First-principles data

compound & space group & case & expt. & functional & remark & result \\
\hline
Ba2 Ca1 Se3 & P$\bar{3}$m1, #164 & - & - & PET-OMAD-S (machine-learned potential) & - & heat of formation -2.01 eV atom⁻¹ \\
Al1 As3 Ga2 & P$\bar{3}$m1, #164 & in the In$_{2}$AlAs$_{3}$ lattice & - & MS1 & - & density of states within about 0.2 eV of the Fermi energy 0.579 states/eV per atom \\
NbOsSb & F-43m & - & - & PET-OMat-S (machine-learned potential) & - & lowest Γ-point phonon frequency excluding acoustic modes (imaginary reported as negative) 180.4 cm-1; direction-averaged lattice contribution to the thermal conductivity at room temperature 21.30 W/m-K; κ$_{l}$,avg (300 K, no isotope scattering) 21.61 W/m-K \\
Ga1 In3 S2 Se2 & R3m, #160 & ε_[11$\bar{2}$0] = +3%, uniaxial & - & r2SCAN+D3(BJ) & - & energy difference ΔE with respect to the unstrained lattice 4.985 meV per atom; uniaxial stress (tension positive) 1.958 GPa \\
Bi1 O1 S2 Sb1 & P4/nmm, #129 & - & - & DFT (LDA) & doubtful: it includes the strain energy of another functional's geometry & heat of formation -0.80 eV atom⁻¹ \\
Au1 H5 Rb2 & I4mm, #107 & - & - & MGGAC & - & calculated lowest direct band-gap energy E$_{dir}$ 2.152 eV \\
Lu2 S2 Te1 & Immm, #71 & - & - & PET-OMAD-S (machine-learned potential) & - & lowest Γ-point phonon frequency excluding acoustic modes (imaginary reported as negative) 32.18 cm-1; direction-averaged lattice contribution to the thermal conductivity at room temperature 1.776 W/m-K; κ$_{l}$,avg (300 K, no isotope scattering) 1.784 W/m-K \\
Ag2 Al2 S1 Se3 & C2, #5 & - & - & DFT (r2SCAN) & - & ω$_{max}$(Γ) of the simulation cell 419.2 cm-1; mixing enthalpy with respect to I$\bar{4}$2d AgAlSe$_{2}$ and I$\bar{4}$2d AgAlS$_{2}$ 2.759 meV per atom \\
ThSi2-type yttrium disilicide & I4$_{1}$/amd, #141 & +1.5% equibiaxial strain in (001) & unstrained YSi2 (P6/mmm): volume = 17.53 Å³/atom (diffraction) & rev-vdW-DF2 & - & average volume per atom 19.2 Å³ per atom \\
Bi4 K1 Rb3 Sr4 & I4mm, #107 & - & - & hybrid DFT (HSE06) & - & heat of formation -0.79 eV atom⁻¹ \\
Na1 O6 Pb2 Ru1 & R3, #146 & - & - & DFT (PBEsol) & - & net magnetization 0.10 μB/atom \\
Cs2SrSnTe4 & I-42m & - & - & DFT (LDA) & doubtful: it includes the strain energy of another functional's geometry & heat of formation -0.91 eV atom⁻¹ \\
Al3 Ga1 Se6 & Cm, #8 & - & - & DFT (PBEsol) & - & average electron effective mass 0.38 m_e \\
Cd2 S1 Se1 & I$\bar{4}$2d, #122 & - & - & DFT (r2SCAN) & - & lowest Γ-point phonon frequency excluding acoustic modes (imaginary reported as negative) 46.43 cm-1 \\
La2AgCu & Fm-3m & - & - & MACE-MPA-0 (machine-learned potential) & - & heat of formation -0.19 eV atom⁻¹ \\
Cu1 La1 O2 & P6$_{3}$/mmc, #194 & - & Cu1 La1 O2 (delafossite, rhombohedral, R-3m): bulk modulus = 154 GPa (powder, high-pressure XRD) & SevenNet-0 (machine-learned potential) & - & incompressibility 97 GPa \\
Cd1 Pb6 S1 Te6 & R3m, #160 & -1.5% equibiaxial strain in (0001) & - & MACE-MPA-0 (machine-learned potential) & - & energy difference ΔE with respect to the unstrained lattice 2.800 meV per atom; mean in-plane stress σ$_{∥}$ (positive = tensile) -0.906 GPa \\
Co5 Si1 & Cmmm, #65 & - & - & hybrid DFT (HSE06) & doubtful; without LO-TO splitting & top zone-centre optical mode 324 cm-1 \\
Cu1 Ga1 La1 & Imm2, #44 & - & - & HISS & - & density of states within about 0.4 eV of the Fermi energy 0.399 states/eV per atom \\
Ir1 Sb1 Te1 & Pmn2$_{1}$, #31 & - & - & HISS & doubtful & calculated bandgap 0.86 eV \\
Mg3Pd4In2 & P-3m1 & - & - & DFT (LDA) & - & heat of formation -0.64 eV atom⁻¹ \\
Si2 V2 W1 & P4/mbm, #127 & - & - & DFT (PBEsol) & - & VRH shear modulus G 119.9 GPa; Hill-averaged Young's modulus 305.1 GPa; elastic stiffness c11 396.9 GPa; elastic stiffness c12 187.6 GPa; elastic stiffness c13 145.1 GPa; elastic stiffness c33 296.9 GPa \\
Al1 B4 Ta1 & P6/mmm, #191 & - & - & HSE12s & - & lowest Γ-point phonon frequency excluding acoustic modes (imaginary reported as negative) 156.8 cm-1 \\
In5 Mg3 Pt4 & P$\bar{4}$3m, #215 & - & - & HISS & - & average volume per atom 21.2 Å³ per atom \\
Ca1 Cd1 Ga3 & I$\bar{4}$m2, #119 & - & - & DFT (LDA) & - & average volume per atom 19.8 Å³ per atom \\
Bi3 Cs1 Sn4 & P4/mmm, #123 & - & - & DFT (LDA) & - & heat of formation -0.08 eV atom⁻¹ \\
strontium hexafluorozirconate & Fm$\bar{3}$m, #225 & - & - & DFT (PBEsol) & - & static dielectric constant κ 5.5 \\
NbIr3 & Pm-3m & - & - & SCAN & - & density of states within about 0.2 eV of the Fermi energy 0.332 states/eV per atom; average v$_{F}$ 6.595 10⁵ m/s \\
Ge2 Mo1 Si2 Ti3 & Pmm2, #25 & - & - & PET-OMAD-S (machine-learned potential) & - & heat of formation -0.45 eV atom⁻¹ \\
Ag1 Al3 Ni2 & Cmmm, #65 & - & - & r2SCAN+rVV10 & - & average volume per atom 13.0 Å³ per atom \\
Br1 C2 N2 Rb1 & C2/m, #12 & -1.5% equibiaxial strain in (001) & - & WC & - & energy difference ΔE with respect to the unstrained lattice 0.575 meV per atom; mean in-plane stress σ$_{∥}$ (positive = tensile) -0.136 GPa \\
2H-tungsten(IV) selenide & - & ε_[0001] = -2%, uniaxial & unstrained WSe2 (P63/mmc): band gap = 1.2 eV (indirect) & HSE06+D3(BJ) & - & calculated bandgap 1.38 eV \\